Calculated properties

compound; space group; system; functional; remark; result; experiment
orthorhombic Ta6AgAu3; Amm2; -; r2SCAN meta-GGA; -; "density 16.90 g/cm³; mean distance to the nearest neighbour 2.823 Å; lattice constant a 4.772 Å; lattice constant b 4.772 Å; lattice constant c 15.40 Å; mean distance from Au to its 14 nearest neighbours 3.024 Å"; -
monoclinic MgLa2TiO6; C2/m; ε_[001] = +2.4%, uniaxial; HSE06 hybrid DFT; -; calculated band gap 4.84 eV; -
orthorhombic FeNi5; Cmmm; -; HSE06 hybrid DFT; -; lowest optical phonon at the zone centre (negative if imaginary) -204.5 cm⁻¹; -
rhombohedral CdBi2HfO6; R3; -; r2SCAN-L; -; formation energy -2.02 eV/atom; -
CuCrSe2; R3m; at 5 GPa; r2SCAN meta-GGA; -; change in volume -5.220 %; -
tetragonal LaCo2B2; I4/mmm; pressure: 6 GPa; DFT (PBEsol); -; "resistivity from phonons at 300 K (in the basal plane) 22.75 μΩ cm; resistivity from phonons at 300 K (along c) 12.62 μΩ cm; electron-phonon coupling constant λ 0.314; electrons' mean free path at 300 K 7.960 nm"; LaCo2B2 (I4/mmm) at ambient pressure: resistivity = 70 μΩ cm (polycrystal, 300 K, DC four-probe)
rhombohedral Sc2SiGeSe6; R3; -; HSE06+D3(BJ); -; calculated band gap 1.87 eV; -
orthorhombic MgSiAs2; Pna2_1; -; optB88-vdW; -; hole mass (harmonic mean over directions) 0.272 m_e; -
rhombohedral V2MoN3; R32; -; HSE12s; -; bulk modulus 408 GPa; -
orthorhombic Ga5NP4; Imm2; in the unit cell of Al5NP4; B3LYP; -; calculated band gap 1.47 eV; -
tetragonal Rh2Co4AlGa5; I4/mmm; -; HSE06 hybrid DFT; doubtful; volume 12.7 Å³/atom; -
monoclinic Na2YScSe4; P2/m; -; r2SCAN meta-GGA; -; static dielectric constant 14.7; -
Y2PtAg; Fm-3m; -; WC; -; volume 21.6 Å³/atom; -
rhombohedral In3GaP3Sb; R3m; in the unit cell of In3GaAs3Sb; HSE06 hybrid DFT; -; calculated smallest direct gap 0.254 eV; -
tetragonal CdCN2; I-42d; (100) plane strained biaxially by +1.5%, remaining dimensions unchanged; HISS; -; "calculated smallest direct gap 4.721 eV; energy relative to the unstrained cell 4.203 meV/atom; mean in-plane stress, positive in tension 2.601 GPa"; -
RbLiZnF6; P312; -0.75% uniaxial strain along [0001]; r2SCAN meta-GGA; without LO-TO splitting; highest zone-center phonon 490 cm-1; -